Experimentally, ScCuO2 (phase not stated) has an optical gap of 3.3 eV. GW (G0W0 from PBEsol) gives hexagonal delafossite ScCuO2 a calculated energy band gap of 3.5 eV.

DFT (PBEsol) gives Al3Ga3In2N8 [#6] (-3% biaxial strain in the (001) plane, other dimensions held) a mh* (harmonic average over directions) of 0.628 m₀, an energy difference ΔE with respect to the unstrained lattice of 30.41 meV/atom and an average in-plane stress (tensile positive) of -14.21 GPa.

HSE06@PBE predicts that yellow InI3 (+3% biaxial strain in the (001) plane) has a calculated direct gap Eg,dir of 3.080 eV.

PW91 gives Al2AsSb [#21] (remark: doubtful: it includes the strain energy of another functional's geometry) a ΔHf of -0.3 eV atom⁻¹.

BLYP predicts that cubic WO3 (+1.5% biaxial strain in the (001) plane) has a minimum optical phonon frequency ω_min at the Γ point (imaginary modes negative) of -349.6 cm⁻¹.

hybrid DFT (HSE06) gives Ba2YPaO6 [Fm-3m] (at 2.5 GPa) a calculated energy band gap of 5.6 eV.

DFT (PBE) predicts that RuIrSi4 [R-3m] (remark: doubtful) has a lattice constant a of 4.018 Å and a lattice parameter c of 19.86 Å.

vdW-DF gives SnCaHf2O6 [Amm2] an average electron effective mass of 0.88 m₀.

DFT (PBE) gives WNb2Ta2C5 [#44] a ρ_calc of 11.86 g/cc, an average nearest-neighbor distance of 2.218 Å, a lattice constant a of 3.153 Å, a lattice parameter b of 4.454 Å, a lattice parameter c of 15.79 Å and an average distance from the W site to its 6 nearest neighbors of 2.217 Å.

DFT (r2SCAN) gives BiCdBaF [#129] (-2% uniaxial strain along [001]) (remark: without LO-TO splitting) an ω_max(Γ) of 213 cm⁻¹.

PBE+U predicts that V2GaInO8 [#164] has an atomic volume of 14 Å³/atom.

As measured, ZnSe0.5Te0.5 (alloy, F-43m) has a band gap of 2.12 eV. HSE06@PBE gives Zn2SeTe [#3] a calculated direct gap Eg,dir of 1.284 eV.

In experiments on VO (Fm-3m), the density is 5.758 g/cm³. DFT (PBE) gives VO [#139] a lattice constant a of 3.023 Å, a lattice parameter c of 4.259 Å, a ρ_calc of 5.711 g/cc, an average nearest-neighbor distance of 2.129 Å, a minimum first-shell coordination distance d_min of O of 2.129 Å and a longest O–neighbour distance in the first coordination sphere of 2.138 Å.

DFT (PBEsol) gives CuAl2 [#164] (-1% biaxial strain in the (0001) plane) a lattice strain Δd/d0 of the (0001) planes of 0.540 %.

PET-OMAD-S+D3(BJ) (machine-learned potential) predicts that CuSbTe2 [#62] (remark: without LO-TO splitting) has an ω_max(Γ) of 210 cm⁻¹.

PET-OMat-S (machine-learned potential) gives Hg6Mg2SeSTe6 [#160] an atomic volume of 34 Å³/atom.

In the lab, unstrained In2ZnSe4 (I-4) shows a band gap of 1.82 eV. HSE06+D3(BJ) gives defect chalcopyrite In2ZnSe4 (-2% biaxial strain in the (001) plane) a calculated energy band gap of 1.9 eV.

hybrid DFT (HSE06) predicts that Sc3GaN4 [#215] has a calculated energy band gap of 3.2 eV.

DFT (PBEsol) predicts that a 2D slab of TiWSe3Te (-0.75% biaxial strain in its plane) has an electronic DOS in a window of about ±0.2 eV centered on the Fermi energy of 0.565 states/eV per atom.

DFT (PBE) gives alpha-PbCsI3 [#221] a Voigt–Reuss–Hill shear modulus of 6.58 GPa, a Young's modulus E in the Hill approximation of 17.20 GPa, a single-crystal elastic constant C11 of 35.02 GPa, a single-crystal elastic constant C12 of 4.70 GPa and a single-crystal elastic constant C44 of 3.47 GPa.

DFT (PBEsol) gives NiRhMnSi [#216] a ΔHf of -0.4 eV atom⁻¹.

DFT (PBEsol) predicts that NaK2Cl3 [#164] has a mean clamped-ion dielectric constant of 2.400, an isotropically averaged refractive index n(λ → ∞) of 1.549 and a refractive index difference ne − no of 0.003.

DFT (PBE) predicts that ZnMgO2 [#160] (+1.6% biaxial strain in the (0001) plane, other dimensions held) (remark: without LO-TO splitting) has an ω_max(Γ) of 510 cm⁻¹.

DFT (PBE) gives a sheet of Hf2Se3S a CBM depth below vacuum of 5.0 eV.

Measurements on HfS2 (P-3m1) find a highest zone-centre phonon of 340.2 cm⁻¹ (1T, 300 K, Raman scattering). r2SCAN+D3(BJ)-ATM gives 1T-HfS2 [P-3m1] (remark: without LO-TO splitting) an ω_max(Γ) of 334 cm⁻¹.

DFT (PBEsol) gives YB2 [#191] (on the lattice of ScB2) a single-crystal elastic constant C13 of 201.9 GPa, a single-crystal elastic constant C33 of 565.3 GPa, a single-crystal elastic constant C44 of 281.6 GPa, a Poisson's ratio (Hill) of 0.204, a vL (polycrystal) of 9.735 km s⁻¹ and a polycrystalline transverse sound velocity of 5.937 km s⁻¹.

In experiments on WCuO4 (triclinic cuproscheelite, P-1), a = 4.709, b = 5.845, c = 4.884 Å (powder x-ray diffraction, on the paper's own axes). In experiments on unstrained WCuO4 (P-1), the density is 7.5 g/cm³ (298 K). DFT (PBE) predicts that WCuO4 [#2] (-1% uniaxial strain along [010]) has a lattice constant a of 4.865 Å, a lattice parameter b of 4.890 Å, a lattice parameter c of 6.088 Å, a ρ_calc of 7.279 g/cc, an average nearest-neighbor distance of 1.867 Å and a minimum first-shell coordination distance d_min of O of 1.793 Å.

DFT (PBE) predicts that GaAlAsSb [P3m1] has a ΔHf of -0.3 eV atom⁻¹.

PBE+D3(BJ) gives Sn4S5Se3 [#8] (Cm order with 50% unlike pairs) an E_rel (reference: Cm ordering, 33% unlike pairs) of -4.797 meV/atom.

PBE+D3(BJ) gives VS2 [#164] an electronic DOS in a window of about ±0.2 eV centered on the Fermi energy of 0.687 states/eV per atom and a ⟨vF⟩ of 3.398 10⁵ m/s.

DFT (PBE) gives ZnCdS2 [#115] (-1% biaxial strain in the (110) plane) (remark: without LO-TO splitting) an ω_max(Γ) of 294 cm⁻¹.

SevenNet-l3i5 (machine-learned potential) predicts that PbEuS2 [#166] (-3% biaxial strain in the (0001) plane) has an atomic volume of 26 Å³/atom.